Calculated properties

1. LiRuSi2O6 (R3): CHGNet 0.3.0 (machine-learned potential) K0 211 GPa
2. FeNi2Au (R-3m), +1.5% biaxial strain parallel to (0001): EAM (force field) volume 13 Å³ per atom
3. SrB2PtO6 (R-3): SevenNet-0 (machine-learned potential) K0 106 GPa
4. dicalcium stannate (Pnma): DFT-PBEsol volume 15 Å³ per atom; vs experiment: Ca2SnO4 (Pbam): volume 13.02 Å³/atom (diffraction)
5. MgScAu4Zn2 (R-3m), R-3m order with 100% unlike pairs: DFT (LDA) near-Fermi-level density of states (DOS, window half-width ≈ 0.4 eV) 0.359 states/eV per atom
6. TiTa2Mo (Immm): EAM (force field) (remark: without LO-TO splitting) highest optical phonon frequency at Γ 258 cm⁻¹
7. AgCu (R-3m), +0.75% axial strain in the [0001] direction: DFT-r2SCAN volume 15 Å³ per atom
8. Sc4Pt3Zn (P4/mmm), ε_biax = +1.6% in the (001) plane, all other strains zero: DFT-r2SCAN (remark: doubtful) strain energy Es 8.083 meV/atom
9. Ta3FeCo7Sn (R3m), at p = 3 GPa: DFT-r2SCAN near-Fermi-level density of states (DOS, window half-width ≈ 0.4 eV) 1.063 states/eV per atom, near-EF spin polarization -19.94 %, largest local magnetic moment (spin contribution) 2.236 Bohr magnetons
10. titanium monoboride (I41/amd): HISS near-Fermi-level density of states (DOS, window half-width ≈ 0.2 eV) 0.296 states/eV per atom
11. TaNi7 (P-6m2): AM05 (remark: doubtful: it includes the strain energy of another functional's geometry) E_form -0.2 eV/atom
12. SrMgZnF6 (P312), +0.5% biaxial strain in the (0001) plane: DSH calculated band gap 11.9 eV
13. Mg4SnTe5 (Imm2): PET-OMat-S (machine-learned potential) G_VRH 3.77 GPa, Hill Young's modulus EH 10.87 GPa, Poisson's ratio (Voigt–Reuss–Hill average) 0.442, speed of sound (longitudinal, polycrystalline) 3.067 km/s, isotropic aggregate VS 0.988 km/s, θD^el 100.7 K
14. Y5P4Sb (R-3m): PET-OMAD-S (machine-learned potential) volume 23 Å³ per atom
15. neptunium (P4/nmm): SOGGA11 (remark: doubtful) average band velocity magnitude at EF 2.350 10⁵ m/s
16. ZrMo2SnTe8 (P2/m), at p = 4 GPa: DFT-HSE06 calculated band gap 0.0 eV
17. inverse perovskite Sr3GeO (Pnma), -2.4% axial strain in the [010] direction: PET-OMat-S+D3(BJ) (machine-learned potential) strain energy Es 3.469 meV/atom, uniaxial stress σ (positive in tension) -1.940 GPa
18. RuPt2AgCu4 (R-3m), +1% biaxial strain in the (11-20) plane: PET-OMat-S (machine-learned potential) volume 14 Å³ per atom
19. Li2CaPbCl6 (R3), -1.5% uniaxial strain along [0001]: PBE0 calculated band gap 5.9 eV
20. H4SnNI3 (R3): PBEsol+D3(BJ) E_form -0.9 eV/atom
21. SC16 GaAs (Pa-3): GFN1-xTB (tight binding) volume 22 Å³ per atom; vs experiment: GaAs (F-43m): volume 22.59 Å³/atom (diffraction)
22. SrHfP2O8 (P-3): MGGAC mh* (harmonic average over directions) 2.291 m₀
23. Pd5AuBi (P4/mmm): DFT-r2SCAN E_form -0.1 eV/atom
24. MnPtPdNi5 (P4/mmm): PET-OMat-S (machine-learned potential) volume 12 Å³ per atom